Simulation summary

Compound; Space group; System; Theory; Remark; Result; observed
IrCu; R-3m; (11-20) surface, 8.0 Å film; GGA-PBEsol; -; density of states within about 0.2 eV of the Fermi level 1.224 states/eV per atom; -
CuP2; P2_1/c; -; GGA-PBE; -; computed band gap 0.79 eV; band gap 1.55 eV (optical absorption edge at room temperature)
InAgSSe; R3m; (11-20) slab, slab thickness = 3.8 Å; DFT-LDA; -; electron affinity 3.57 eV; -
SnCuAg; I4/mmm; (001) slab, slab thickness = 12.6 Å; DFT-LDA; -; density of states within about 0.2 eV of the Fermi level 0.329 states/eV per atom; -
BiInSbAsSeTe5; Pm; -; SevenNet-l3i5 (machine-learned potential); doubtful: it includes the strain energy of another functional's geometry; energy of formation -0.17 eV/atom; -
CoAg; P-6m2; -; WC; -; net moment 0.84 μB/atom; -
ordered Mg0.5Hg0.5Se0.5Te0.5; R3m; (11-20) slab, slab thickness = 8.9 Å; GGA-PBEsol; -; electron affinity 4.24 eV; -
ordered SnS1.25Se0.75; Pm; sheet, 2-layer; LAK; doubtful; electron affinity 4.98 eV; -